Calculated properties

Re5PtB (Cmcm), (023) facet by r2SCAN -> specific surface energy 3.10 J/m2
Ca2CuAl2Si3 (P3m1) by PBEsol -> volume 20.2 A^3/atom
Pd2MnIn (Fm-3m), (111) surface by r2SCAN -> specific surface energy 1.40 J/m2
Cr2Ti2O7 (Pc) by r2SCAN+U -> highest magnetic moment on any atom 2.43 Bohr magnetons, Js 0.16 T, magnetic energy difference ΔE = E_other − EFM (lowest-energy other order) -21 meV per magnetic atom
Mo3Sb5Te2 (I4/mmm), interstitial H by r2SCAN+rVV10, against HSE06's band edges -> donor transition level below the conduction band minimum 0.17 eV, acceptor ionization energy 0.97 eV, min(ET − EV, EC − ET) for the deepest defect level 0.17 eV, defect formation energy of interstitial hydrogen in the +1 charge state for EF at the top of the valence band 0.94 eV
TlBi5B10O24 (Pm) by HSE06+D3 -> computed min. direct gap 3.23 eV, computed Eg (with SOC) 3.17 eV, crystal density 6.33 g/cc, decomposition energy (negative if stable) 39 meV atom⁻¹
LiCuSi2B12 (Pc) by r2SCAN -> orientationally averaged coefficient of linear thermal expansion αL at 300 K from fully quasiharmonic r²SCAN calculations 6.0 ×10⁻⁶ K⁻¹, fraction of the positive contribution to thermal expansion canceled by modes with negative Grüneisen parameters at 300 K (r2SCAN) 0.00 %
CsWO3F (P-6) by r2SCAN -> computed E_gap 3.39 eV
tetragonal SiS2 (I-42d), P-for-S substitution by the study of a defect (r2SCAN, against HSE06's band edges) -> energy of formation of the defect with the Fermi energy at the gap centre, in the growth limit that favours it 1.26 eV
CsSc6Ir6Al2Te2 (P-4m2) by r2SCAN -> volume 21.1 A^3/atom
CsK5Mg6F18 (P4/mmm) by r2SCAN+rVV10 -> crystal density 3.53 g/cc, decomposition energy (negative if stable) 10 meV atom⁻¹, cohesive energy per atom 4.68 eV atom⁻¹
NbMoN3 (Cmcm) by PBEsol -> crystal density 7.25 g/cc, decomposition energy (negative if stable) 220 meV atom⁻¹, density of states at the Fermi energy 0.52 per eV per atom
Ca7CuZn8O16 (P21), (210) facet by r2SCAN (remark: may be polar) -> specific surface energy 1.06 J/m2
CaMn2O4 (P-6) by r2SCAN+U -> volume 11.1 A^3/atom [observed: CaMn2O4 (Pbcm): volume 10.84 Å³/atom (280 K, diffraction)]
ScNi3Cu2 (P63mc), (10-13) surface, no spin by r2SCAN -> specific surface energy 1.95 J/m2
chalcopyrite BeSnP2, (100) facet, slab: large by the study of adsorption in HSE06+D4 (starting from r2SCAN+rVV10's structures) -> E_ads of CO (HSE06+D4) -1.14 eV